First-principles data

Task: estimate the rigid-ion Morse (force field) result for Mn2ZrTiO6 (R3) (remark: not the ground state).
Answer: c44 51.15 GPa, ν (Hill average) 0.294, longitudinal wave velocity of the polycrystalline aggregate 6.889 km s⁻¹, speed of sound (shear waves, polycrystal) 3.720 km s⁻¹ and Debye temperature from elastic constants 541.1 K

Experiment gives unstrained GaN (P63mc) a volume of 11.52 Å³/atom (diffraction).
Task: estimate the DFT (PBE) result for rock-salt GaN (Fm-3m) (-1.5% biaxial strain in the (001) plane).
Answer: average volume per atom 9.6 Å3/atom

Experiment gives Rh (Fm-3m) a volume of 13.75 Å³/atom (diffraction).
Q: What does DFT (PBE) give for fcc rhodium?
A: The average volume per atom is 14.0 Å3/atom.

Task: estimate the optB88-vdW result for InTaSe4 (P-6m2) (at 2 gigapascals).
Answer: average volume per atom 23.0 Å3/atom

Task: estimate the PBE+D3(BJ) result for SnSiO3 (Cm).
Answer: average volume per atom 13.2 Å3/atom

Q: What does DFT (PBEsol) give for WMoO6 (P4/mmm) (at 16 gigapascals)?
A: The average volume per atom is 12.9 Å3/atom.

Q: What does SCAN give for CrTiCN (Cm)?
A: The electronic density of states near the Fermi level (within about 0.4 eV) is 0.135 states/eV per atom and the largest local magnetic moment (spin contribution) is 2.293 Bohr magnetons.

Q: What does DFT (PBEsol) give for LuIn3 (Pm-3m)?
A: The average Fermi velocity is 7.876 10⁵ m/s, the VRH shear modulus G is 28.94 GPa, the Young's modulus (Voigt–Reuss–Hill average) is 75.37 GPa, the c11 is 98.48 GPa, the c12 is 45.86 GPa and the c44 is 30.85 GPa.

In experiments on NiPt (P4/mmm), the formation enthalpy is -19 kJ/mol (298 K, calorimetry).
Task: estimate the DFT (PBE) result for NiPt (Pm-3m).
Answer: ΔH_f -0.01 eV per atom

Task: estimate the DFT (PBEsol) result for ZnGePAs (P3m1).
Answer: ΔH_f -0.11 eV per atom

Task: estimate the DFT (PBEsol) result for CdCu3SnSiO8 (R3m).
Answer: VRH shear modulus G 31.47 GPa, Young's modulus (Voigt–Reuss–Hill average) 87.92 GPa, c11 193.0 GPa, c12 133.2 GPa, c13 115.1 GPa and c33 172.4 GPa

Q: What does DFT (PBEsol) give for GaAlSb2 (P3m1) (under uniaxial strain of -0.75% in the [11-20] direction)?
A: The strain averaged over the two transverse directions is 0.181 %.

Task: estimate the MACE-MPA-0 (machine-learned potential) result for SiC4 (R3m).
Answer: average volume per atom 7.6 Å3/atom

Task: estimate the DFT (PBEsol) result for NaZnAs (P4/nmm).
Answer: ΔH_f -0.40 eV per atom

Task: estimate the DFT (PBE) result for a sheet of Sn3GeSSe7 (+2% biaxial strain in its plane).
Answer: orientationally averaged effective hole mass (harmonic average) 0.380 m_e, energy difference ΔE with respect to the unstrained lattice 7.696 meV/atom and mean normal membrane stress (tension positive) 1.441 N/m

Q: What does r2SCAN meta-GGA give for PbSi5Ge6 (Cm)?
A: The average volume per atom is 22.7 Å3/atom.